DFT results

ThB<sub>2</sub>O<sub>5</sub> (space group I-42d, #122) by HSE06 => volume per atom 9.6 A^3/atom; vs lab value: ThB2O5 (C2/c): volume 12.59 Å³/atom (diffraction)
Cu<sub>27</sub>Se<sub>16</sub> (space group P2, #3) by r²SCAN => heat of formation -0.15 eV per atom